Crystal; Space group; System; Method; Volume [Å³ per atom]; experimental value
CuAu-ordered CuInS2; P-4m2; -; r2SCAN+D3(BJ); 20.9; CuInS2 (I-42d): volume = 21.04 Å³/atom (diffraction)
Li₂CdGe; Fm3̄m, cubic; -; r2SCAN; 16.4; -
scheelite-type scandium vanadate; I4₁/a, tetragonal; -; r2SCAN; 10.5; ScVO4 (I41/amd): volume = 11.79 Å³/atom (296 K, diffraction)
TaCo₂Al₅; I4/mmm, tetragonal; at 3 GPa; HISS+SOC; 13.0; -
quaternary Heusler CrFeCoGe; F4̄3m, cubic; +1.6% (001) biaxial strain; LDA; 10.9; -
MoCuAl2; P4/mmm; +2.4% biaxial strain in the (100) plane; r2SCAN; 14.1; -
Sn₄Se₃Te; Cmmm, orthorhombic; +1.2% (010) biaxial strain; r2SCAN; 29.1; -
U3O8; P-31m; -; CHGNet 0.3.0 (machine-learned potential); 13.8; volume = 15.12 Å³/atom (diffraction)
In₂Sb₄O₈BrCl; I4/mmm, tetragonal; -; SevenNet-l3i5 (machine-learned potential); 16.1; -
Zr₂IrCo₃; R3̄m, rhombohedral; -; PBEsol; 14.0; -
Sr₂Cu₃O₅; Cmmm, orthorhombic; +1% (010) biaxial strain; HSE06; 13.4; -
CdGd3O; R-3m; -2% uniaxial strain along [0001]; PBEsol; 21.5; -
Zr2N2O; I4/mmm; +2% biaxial strain in the (100) plane; PET-OMat-S (machine-learned potential); 18.1; -
Pt₂NiTi₃; R3m, rhombohedral; -; r2SCAN+rVV10; 17.6; -
InGeTe₃; P3̄1m, trigonal; +1% (0001) biaxial strain; rev-vdW-DF2; 32.3; -
Ba2YZrO6; C2/m; +0.75% biaxial strain in the (010) plane; r2SCAN; 16.0; -